* RbLiO in P4/nmm, #129: r2SCAN E$_{form}$ -1.39 eV atom⁻¹
* HfGeTe$_4$ in Cmc2$_1$, #36: HSE06+D3 volume 27.1 Å^3/atom [expt.: volume 29.03 Å³/atom (290 K, diffraction)]
* ZrNBr in P4/nmm, #129: r2SCAN+rVV10 magnetic moment 0.00 μB/atom
* Sr3Au2Zn2P4 in P-3m1: r2SCAN+rVV10 mass density 6.30 g cm⁻³, energy relative to competing phases 22 meV atom⁻¹, cohesive energy 3.75 eV atom⁻¹, density of states at the Fermi energy 0.06 per eV per atom
* BePdS$_2$ in P4$_2$/mmc, #131: HSE06 theoretical band gap E$_g$ 1.66 eV
* Li$_3$CuBr$_3$Cl in P3m1, #156: r2SCAN+rVV10 magnetic moment 0.00 μB/atom
* LuRhO$_3$ perovskite: HSE06 volume 11.0 Å^3/atom
* RhPt$_3$Al$_3$Si in R3, #146: phonons alone in PBEsol, at 300 K 300 K mean free path of conduction electrons 18.1 nm
* Sc$_3$Ni$_2$As$_3$ in Imm2, #44: r2SCAN+rVV10 magnetic moment 0.00 μB/atom
* OsSn$_2$ in I4/mcm, #140: r2SCAN E$_{form}$ 0.18 eV atom⁻¹
* Ge$_3$(BO$_3$)N$_3$ in P6$_3$/m, #176: r2SCAN magnetic moment 0.00 μB/atom
* RaNH in I4mm: PBEsol volume 18.5 Å^3/atom
* RbB$_5$C in Pm, #6: an optimally tuned hybrid (PBE-based) tuned short-range exact-exchange mixing parameter 24.7 %, ⟨r²⟩ − ⟨r⟩² of the Wannier function used for tuning 1.87 Å²
* Ca$_2$YS$_3$ in P-3m1, #164: r2SCAN magnetic moment 0.00 μB/atom
* Ba$_2$ZnTeO$_6$ in Fm-3m, #225, temperature: 300: r2SCAN highest principal lattice thermal conductivity (LTC) at 300 K from an r2SCAN phonon BTE calculation 4.41 W/m·K, isotropic average of the lattice thermal conductivity tensor at 300 K without isotopic disorder (phonon Boltzmann equation, r2SCAN meta-GGA) 4.46 W/m·K, mean fractional phonon linewidth ⟨Γ/ω⟩ at T = 300 K from r²SCAN 2.2 %, r2SCAN BTE 4ph share of heat-carrying phonon scattering at T = 300 K 14 %, r2SCAN BTE mean free path Λ$_{50}$ at 50% thermal conductivity accumulation at 300 K 14.2 nm
* MgAl$_2$Te$_2$S$_2$ in R-3m, #166: r2SCAN+rVV10 magnetic moment 0.00 μB/atom
* Nb$_4$SiTe$_4$ in Pbam, #55, wavelength: 633, thickness: 10: r2SCAN total solar absorptance of a smooth, flat surface 59 %, luminous transmittance in daylight (10 nm film) 40 %, hyperbolic bandwidth 0.19 eV, polarization-dependent reflectance difference (633 nm) 12 points, ⟨σ$_{abs}$⟩/V over the 400–700 nm band for a small sphere in H₂O 11.9 μm² per μm³, ⟨σ$_{abs}$⟩/V over the 700–1350 nm band for a small sphere in H₂O 3.5 μm² per μm³
* K$_2$TaNbO$_6$ in Cm, #8, NSP calculation: r2SCAN mass density 5.79 g cm⁻³, cohesive energy 6.16 eV atom⁻¹
* HfBF in P-3m1: PBEsol volume 12.7 Å^3/atom
* Ti$_6$Sn$_2$B in P-62m, #189: r2SCAN magnetic moment 0.00 μB/atom
* NaBe$_4$P$_3$ in Amm2, #38: r2SCAN+rVV10 E$_{form}$ -0.42 eV atom⁻¹
* NaSeO$_2$F in Cc, #9: r2SCAN static relative permittivity 7.2
* LiGeBO4 in P63: r2SCAN electronic part of the relative permittivity (ε$_{el}$) 2.34
* Ta$_2$BCl$_2$ in P-3m1, #164: r2SCAN+rVV10 E$_{form}$ -1.20 eV atom⁻¹
* Sc$_2$Zr$_2$MoTc$_7$ in P3m1, #156: r2SCAN mass density 8.55 g cm⁻³, cohesive energy 6.06 eV atom⁻¹, density of states at the Fermi energy 1.054 per eV per atom
* WSe$_2$ in P-6m2, #187: r2SCAN+rVV10 static relative permittivity 10.3 [expt.: WSe2 (P63/mmc): static permittivity 16 (in the basal plane)]
* BeTiO$_3$ in Pmc2$_1$, #26: r2SCAN electronic part of the relative permittivity (ε$_{el}$) 3.75, wavenumber of the lowest optical phonon at the Γ point 81 1/cm, highest Γ-point phonon frequency including LO–TO splitting 979 1/cm
* Ni$_2$H in R-3m, #166: r2SCAN mass density 8.12 g cm⁻³, energy relative to competing phases 69 meV atom⁻¹, cohesive energy 3.82 eV atom⁻¹, density of states at the Fermi energy 0.66 per eV per atom
* Sc2TcRh in Fm-3m: isotropic Eliashberg theory in PBEsol superconducting T$_c$ within the isotropic approximation to Eliashberg theory 0.6 K
* Sr2PbO4-type Cd$_2$SnO$_4$: an independent-particle absorption spectrum (r2SCAN+rVV10, shifted to HSE06's gap) birefringence Δn at 589 nm 0.009, 589 nm refractive index 2.15, theoretical absorption onset offset E$_{onset}$ − E$_g$ 0.76 eV
* LuCo$_3$B$_2$ in P6/mmm, #191: r2SCAN, for the best-conducting or the mean polarisation energy ħω_pl of the lowest plasma resonance (highest-conductivity or mean polarisation) 13.90 eV
* Ag$_3$BrCl$_2$ in P-3m1, #164: r2SCAN mass density 5.90 g cm⁻³, energy relative to competing phases 2 meV atom⁻¹, cohesive energy 2.67 eV atom⁻¹